First-principles data

Compound & Space group & Theory & Remark & Result & experimental value \\
\hline
calcium silicofluoride & R-3, No. 148 & HSE06+D3 & - & theoretical minimum direct band gap 10.30 eV; ρ 2.86 g/cm3; ΔE vs. competing phases -67 meV per atom & CaSiF6 (phase not stated): density = 2.66 g/cm³ (291 K) \\
Sn$_2$Sb$_2$O$_3$F$_{12}$ & R-3c, No. 167 & HSE06+D3 & - & theoretical minimum direct band gap 4.13 eV; ρ 5.06 g/cm3; ΔE vs. competing phases 74 meV per atom & - \\
LiLuO$_2$ & R-3m, No. 166 & HSE06 & - & theoretical minimum direct band gap 6.30 eV & - \\
LuOAt & P4/nmm & HSE06+D3 & - & theoretical minimum direct band gap 3.67 eV; ρ 9.75 g/cm3; ΔE vs. competing phases -121 meV per atom & - \\
Ba2P7Cl & P21/m & HSE06 & - & theoretical minimum direct band gap 2.51 eV & - \\
InGaSe3 & P-3m1 & HSE06 & - & theoretical minimum direct band gap 0.78 eV & - \\
CdIr$_2$Se$_4$ & Fd-3m, No. 227 & HSE06 & - & theoretical minimum direct band gap 1.77 eV & - \\
PdGaCl$_5$ & Pnna, No. 52 & HSE06 & - & theoretical minimum direct band gap 2.85 eV & - \\
Cs$_2$SnCl$_4$ & I4/mmm, No. 139 & HSE06 & - & theoretical minimum direct band gap 1.97 eV & - \\
InAlS3 & Cc & HSE06 & - & theoretical minimum direct band gap 3.39 eV & - \\
PbSb2O6-type CaSb2O6 & P-31m & r²SCAN & - & theoretical minimum direct band gap 4.01 eV & - \\
gallium orthoniobate & C2/m, No. 12 & HSE06 & - & theoretical minimum direct band gap 5.44 eV & - \\
boron nitride & Fmm2, No. 42 & HSE06 & - & theoretical minimum direct band gap 5.93 eV & BN (hexagonal (h-BN), P63/mmc): smallest direct gap = 6.4 eV (film, 300 K, photocurrent spectroscopy) \\
BaPbOI2 & C2/m & HSE06 & - & theoretical minimum direct band gap 3.53 eV & - \\
Cs$_2$ZnO$_2$ & I4/mmm, No. 139 & HSE06 & - & theoretical minimum direct band gap 3.50 eV & - \\
thallium(I) nitrite & Amm2, No. 38 & HSE06 & - & theoretical minimum direct band gap 3.18 eV & - \\
NiPdO$_4$ & P2/c, No. 13 & HSE06 & - & theoretical minimum direct band gap 1.03 eV & - \\
Ge$_2$O$_3$Cl$_2$ & P321, No. 150 & HSE06 & - & theoretical minimum direct band gap 5.72 eV & - \\
TlLaOF$_2$ & P4/nmm, No. 129 & HSE06 & - & theoretical minimum direct band gap 3.55 eV & - \\
SrRuS2 & R-3m & HSE06 & - & theoretical minimum direct band gap 2.19 eV & - \\
Tl2CuPS4 & C222 & HSE06 & - & theoretical minimum direct band gap 1.73 eV & - \\
Y$_2$AsO$_2$ & Cmce, No. 64 & HSE06 & - & theoretical minimum direct band gap 1.65 eV & - \\
Li2PbF6 & P-31m & HSE06 & - & theoretical minimum direct band gap 5.45 eV & - \\
Bi$_2$Zn$_5$Si$_4$F$_{36}$ & P-3, No. 147 & HSE06+D3 & - & theoretical minimum direct band gap 4.87 eV; ρ 4.50 g/cm3; ΔE vs. competing phases 2 meV per atom & - \\
LaMgVO$_5$ & P2$_1$/c, No. 14 & r²SCAN & - & theoretical minimum direct band gap 3.52 eV & - \\
mercury(II) sulfate & Pmn2$_1$, No. 31 & HSE06 & - & theoretical minimum direct band gap 3.81 eV & - \\
samarium(III) oxide & C2/m, No. 12 & r²SCAN & 4f levels left out & theoretical minimum direct band gap 4.39 eV & Sm2O3 (B-form, C2/m): optical gap = 5.04 eV (film, 298 K, UV absorption edge) \\
AgScP2S6 & P-31c & HSE06+D3 & - & theoretical minimum direct band gap 2.98 eV; ρ 3.35 g/cm3; ΔE vs. competing phases -38 meV per atom & - \\
ordered In$_{0.5}$Al$_{0.5}$I$_2$ & I-4, No. 82 & HSE06 & - & theoretical minimum direct band gap 3.90 eV & - \\
defect chalcopyrite magnesium gallium selenide & - & HSE06+D3 & - & theoretical minimum direct band gap 3.06 eV; ρ 4.70 g/cm3; ΔE vs. competing phases 9 meV per atom & band gap = 2.96 eV (defect chalcopyrite-like, tetragonal, powder, 300 K, UV-Vis-NIR diffuse reflectance) \\
GaAlS$_3$ & R-3m, No. 166 & HSE06 & - & theoretical minimum direct band gap 2.90 eV & - \\
CoRhO2(OH)2 & Cm & HSE06 & - & theoretical minimum direct band gap 1.90 eV & - \\